When a (100)-oriented surface of silicon (Si) is calculated with DFT (r2SCAN), the ionization potential is 5.12 eV. In the lab, it shows an ionisation energy of 5.3 eV (diamond, single crystal, (100) face, clean 2x1 reconstructed surface). We ran DFT (r2SCAN) on MgAlPS(11-20) (R3m) and found that its ionization potential is 5.56 eV. We ran DFT (r2SCAN) on a (100)-oriented surface of bismuth scandium sulfide BiScS3 (Pnma) and found that its ionization potential is 6.30 eV. We ran DFT (r2SCAN) on YSi3O(0001) (P-3m1) and found that its ionization potential is 3.28 eV. We ran DFT (r2SCAN) on the (11-20) surface of 4H-SiC (P63mc) and found that its ionization potential is 5.60 eV. Experiment gives SiC (cubic, F-43m) an ionisation energy of 7 eV (photoemission threshold). We ran DFT (r2SCAN) on 4H-indium nitride(11-20) and found that its ionization potential is 5.39 eV. We ran DFT (r2SCAN) on a (101)-oriented surface of lithium cyanamide (Li2CN2) (I4/mmm) and found that its ionization potential is 4.71 eV. When a (010)-oriented surface of germanium selenide (GeSe) (Cmc21) is calculated with r2SCAN+D4, the ionization potential is 4.96 eV. As measured, GeSe (orthorhombic (GeS-type, Pnma)) has an ionisation energy of 5.47 eV (photoemission). When Ga2OF4(10-1) (P21/c) is calculated with DFT (r2SCAN), the ionization potential is 10.40 eV. When a (0001)-oriented surface of rubidium potassium arsenide RbKAs (R-3m) is calculated with DFT (r2SCAN), the ionization potential is 1.43 eV. When MgSiTeO6(100) (P42nm) is calculated with DFT (r2SCAN), the ionization potential is 8.18 eV. We ran DFT (r2SCAN) on a (11-20)-oriented surface of thorium vanadium nitride ThVN3 (R3c) and found that its ionization potential is 5.13 eV.